Crystal & Space group & System & Functional & Remark & Result & measured \\
\hline
Si3H & - & freestanding sheet, F substitution at the outermost H sites & WC & - & computed band gap E_g 0.83 eV & - \\
δ-GaSe & - & freestanding sheet, 3-layer & PET-OMAD-S+D3(BJ) (machine-learned potential) & - & cleavage energy 0.49 J/m^2 & - \\
RuRhAl2 & P4/mmm & - & optB86b-vdW & doubtful: the average over energy may be far from the value at the Fermi level itself, and can even change the other way & D(E) averaged from about 0.4 eV below to about 0.4 eV above E_F 0.498 states/eV per atom & - \\
2H-MoTe2 & P6_3/mmc & freestanding sheet, layer number N = 1 & HSE06@PBE & - & computed smallest direct gap 1.663 eV & bulk MoTe2 (P63/mmc): smallest direct gap 1.03 eV (room-temperature photoluminescence) \\
WMo & Pmm2 & - & DFT-r2SCAN & - & computed band gap E_g 0.00 eV & - \\
CdCl2 & R-3m & freestanding sheet, 4-layer & r2SCAN+D3(BJ) & - & conduction band minimum below the vacuum level 4.02 eV & - \\
MgZnSnGeO6 & R3 & - & rigid-ion Morse (force field) & - & elastic Debye temperature θ_D 534.3 K & - \\
ZrSnS4 & P2/m & - & r2SCAN+D3(BJ) & - & volume per atom 23.0 A^3/atom & - \\
(11-20) Ga2NP surface & R3m & slab thickness = 5.3 Å & DFT-r2SCAN & - & surface energy γ 0.81 J/m^2 & - \\
CaAl2Si2-type BaCd2As2 & P-3m1 & (10-11) surface, 13.9 Å film & r2SCAN+D3(BJ)-ATM & - & conduction band minimum below the vacuum level 3.76 eV & - \\
(100) SiC surface & Pmma & slab thickness = 6.0 Å & Tersoff (force field) & - & surface energy γ 1.02 J/m^2 & SiC (hexagonal, P63mc): mean surface energy 3 J/m² \\
YRe2SiC & Cmcm & - & DFT-PBE & - & D(E) averaged from about 0.4 eV below to about 0.4 eV above E_F 0.490 states/eV per atom & - \\
L12 CuNi3 & - & - & DFT-PBE & doubtful & D(E) averaged from about 0.2 eV below to about 0.2 eV above E_F 1.115 states/eV per atom; ⟨v_F⟩ 2.800 10⁵ m/s; spin polarization near the Fermi level -56.88 % & - \\
(100) PtNiSi2 surface & Pmn2_1 & slab thickness = 10.5 Å & DFT-PBEsol & - & surface energy γ 1.87 J/m^2 & - \\
Si5C & P-6m2 & substitutional Al impurity at the Si site (Al_Si) (site 3 of 5), 1/30 substitution & DFT-PBEsol & - & D(E) averaged from about 0.4 eV below to about 0.4 eV above E_F 0.171 states/eV per atom & - \\
wurtzite BP & P63mc & neutral P interstitial, 36-atom cell, B-rich & DFT-PBE & - & defect formation energy 8.19 eV & - \\
wurtzite GaP & P63mc & (10-10) surface, 10.1 Å film & HSE06@PBE & - & ionisation energy 5.70 eV & GaP (F-43m): ionisation energy 6.01 eV \\
Ti3Nb2Ru5 & P2/m & - & rSCAN & doubtful: it includes the strain energy of another functional's geometry & ΔH_f -0.59 eV/atom & - \\
Zr2Se3S & Cm & freestanding sheet, 2-layer & PET-OMat-S+D3(BJ) (machine-learned potential) & - & cleavage energy 0.45 J/m^2 & - \\
(10-10) Fe2Ni surface & P-3m1 & slab thickness = 10.1 Å & MEAM (force field) & - & surface energy γ 2.35 J/m^2 & - \\
Cu2ScGaO4 & P-3m1 & neutral H in an interstitial position (H_i), 32 atoms/cell & AM05 & - & computed electronic gap between occupied and empty levels 0.000 eV & - \\
VCl3 & R-3 & freestanding sheet, layer number N = 1 & DFT (LDA) & - & vacuum work function 5.75 eV & - \\
Mg2SnSiN4 & Pm & - & DFT (LDA) & - & computed band gap E_g 0.21 eV & - \\
NbMo2TaS8 & P-6m2 & neutral Ta antisite on the Mo site (Ta_Mo), 36 atoms/cell & PBE+D3(BJ) & - & average nearest-neighbor outward relaxation at the defect site 0.034 Å; displacement d_max of the most displaced host atom 0.037 Å & - \\
TaSnS2 & P6_3/mmc & neutral Ta vacancy defect (Vac_Ta), 32 atoms/cell & DFT-PBEsol & - & D(E) averaged from about 0.4 eV below to about 0.4 eV above E_F 0.408 states/eV per atom & - \\
Mo3Ru & Fm-3m & - & DFT (LDA) & - & D(E) averaged from about 0.4 eV below to about 0.4 eV above E_F 1.337 states/eV per atom & - \\
beta-tin Si & - & neutral monovacancy (Vac_Si), 32-atom supercell, referenced to the pure elements & DFT-PBEsol & - & defect formation energy 1.13 eV & Si (Fd-3m): vacancy formation energy 4 eV (high-purity bulk, sealed in hydrogen atmosphere) \\
(001) Th2CeO6 surface & Immm & slab thickness = 5.8 Å & DFT-PBEsol & - & conduction band minimum below the vacuum level 2.58 eV & - \\
NaAlSi & P4/nmm & Mg substituting for Na, 6.25% Mg & r2SCAN+D4 & - & D(E) averaged from about 0.4 eV below to about 0.4 eV above E_F 0.117 states/eV per atom & - \\
zinc-blende AlP & F-43m & (110) surface, 5.8 Å film & DFT-r2SCAN & - & surface energy γ 1.10 J/m^2 & - \\
(10-10) TiMoN2 surface & P-3m1 & slab thickness = 7.4 Å & PET-MAD-S 1.6 (machine-learned potential) & - & surface energy γ 2.14 J/m^2 & - \\
(110) HfTi3 surface & P4/mmm & slab thickness = 4.2 Å & r2SCAN+SOC & - & D(E) averaged from about 0.2 eV below to about 0.2 eV above E_F 1.250 states/eV per atom & - \\